Computed values

Formula & Symmetry & System & Functional & Result & experiment \\
\hline
ZrLi$_2$O$_3$ & C2/m, #12 & - & DFT-r2SCAN & average volume per atom 10.3 Å3/atom & - \\
Fe$_2$Cs$_4$O$_5$ & C2/c, #15 & - & r2SCAN+U+rVV10 & heat of formation -1.68 eV atom⁻¹ & - \\
RhAgRb$_2$Br$_6$ & P$\bar{3}$m1, #164 & - & r2SCAN+rVV10 & total magnetic moment per atom 0.00 μB/atom & - \\
Ir$_2$Er$_5$O$_{12}$ & C2/m, #12 & - & DFT-r2SCAN & heat of formation -2.93 eV atom⁻¹ & - \\
Al$_6$Sr$_5$ & C2/m, #12 & (401) facet & DFT-r2SCAN & surface energy γ 0.60 J m⁻² & - \\
Pr3Mg7In4 & C2/m & - & r2SCAN+rVV10 & average volume per atom 25.5 Å3/atom & - \\
TaZr$_2$C$_3$ & I4/mmm, #139 & - & DFT-r2SCAN & lowest principal value of ρ$_e$-ph at 300 K from the r2SCAN functional 15.81 micro-ohm cm & - \\
Ca3Ni4Sn4 & Immm & - & DFT-r2SCAN & width of the photon-energy interval showing hyperbolic behaviour 0.00 eV; C* value in CIELAB colour space 8; lightness in CIE L*a*b* colour space 74; a* 2; CIE 1976 colour parameter b* 7; minimum plasma energy over polarizations 2.40 eV & - \\
ScYS$_3$ & Pnma, #62 & - & DFT-HSE06 & calculated band gap 2.76 eV & - \\
Mo$_5$Cu$_4$O$_{17}$ & P$\bar{1}$, #2 & - & DFT-HSE06 & average volume per atom 12.4 Å3/atom & volume 12.15 Å³/atom (diffraction) \\
TiScAs & I4/mmm, #139 & - & DFT-r2SCAN & modulus of rigidity (G) 74 GPa; Young's modulus of elasticity 183 GPa & - \\
KIn5S8 & C2/m & - & MPB, on r2SCAN+rVV10 with the gap of HSE06 & min. wavelength for anomalous dispersion (negative β$_2$) in a waveguide 771 nm & - \\